DFT results

Compound & Space group & System & Functional & Remark & Conduction-band effective mass [m₀] & lab value \\
\hline
TeSe2 & C2, #5 & - & r2SCAN+D3(BJ)+SOC & - & 0.15 & - \\
ScInS3 & Cmc21 & sheet, 2 layers & r2SCAN+rVV10 & doubtful & 0.80 & - \\
BeCdSe2 & Pmc21, #26 & - & DFT (PBEsol) & - & 0.15 & - \\
Cs2TeCl4Br2 & I4/mmm, #139 & - & DFT-LDA & - & 0.60 & - \\
HfZrS2Se2 & C2/m & sheet, 1 layer & r2SCAN+rVV10 & - & 0.50 & - \\
AgBC4P2N2 & Cmm2, #35 & - & r2SCAN meta-GGA & doubtful & 2.68 & - \\
Cd3Zn2S3Te2 & Cm, #8 & - & vdW-DF2 & - & 0.07 & - \\
RaGa2Br6 & R3, #146 & free-standing 2D crystal, 4 layers & r2SCAN+D3(BJ) & - & 1.04 & - \\
Ga3AlP2As2 & Pm & - & DFT (PBEsol) & - & 0.12 & - \\
MgCd3S2Te2 & Cm & - & DFT (PBEsol) & - & 0.11 & - \\
HgSe & Pnma, #62 & free-standing 2D crystal, 3 layers & rVV10 & - & 0.10 & - \\
SnSiS2Se2 & P1, #1 & - & HSE06+D3 & - & 0.29 & - \\
Al5P3As2 & C2 & - & r2SCAN meta-GGA & doubtful & 0.32 & - \\
Cd2Ge2P3As & C2, #5 & - & r2SCAN meta-GGA & - & 0.08 & - \\
Ca3MgO12 & C2 & - & r2SCAN meta-GGA & - & 1.94 & - \\
LiCN4H2O & P-1, #2 & free-standing 2D crystal, 1 layer & r2SCAN+D4 & doubtful & 5.12 & - \\
SrS2O & Aea2 & - & HSE06 hybrid DFT & - & 0.92 & - \\
Ba2Al3GaO8 & P3, #143 & - & WC & - & 0.42 & - \\
BaZnTiSe4 & P4/nbm, #125 & - & r2SCAN+D3(BJ) & - & 1.18 & - \\
Na3CuHg2Ge2S8 & C2, #5 & - & r2SCAN meta-GGA & - & 0.19 & - \\
La2SeS3 & Imm2, #44 & - & DFT (PBEsol) & - & 0.44 & - \\
ZrP2O6F2 & P-3m1, #164 & - & r2SCAN-L & doubtful & 1.18 & - \\
SbTeBr & P3m1, #156 & - & r2SCAN+D3(BJ) & - & 0.19 & - \\
ScNbO4 & C2/m & - & r2SCAN meta-GGA & - & 1.03 & - \\
CsRhSe2 & R3m, #160 & - & SCAN & - & 0.41 & - \\
TiSn3S8 & P2/m, #10 & free-standing 2D crystal, 2 layers & rev-vdW-DF2 & - & 0.46 & - \\
Bi2O2Se & C2/c, #15 & - & HISS+SOC & - & 0.36 & Bi2O2Se (body-centred tetragonal, I4/mmm): electron mass = 0.14 m_e (single crystal, in the basal plane, 10 K, ARPES) \\
ZrSiO4 & C2/c & - & r2SCAN meta-GGA & doubtful & 3.84 & - \\
CoRhAs2S2 & P21, #4 & - & HLE17 & doubtful & 2.35 & - \\
ZrSn3S7Se & Pm & sheet, 2 layers & HSE06+D3 & - & 0.34 & - \\
Cr3CoTe4Br4 & P1, #1 & - & HISS & doubtful & 0.63 & - \\
W2Se3Te & P2/m, #10 & - & rVV10 & doubtful & 0.51 & - \\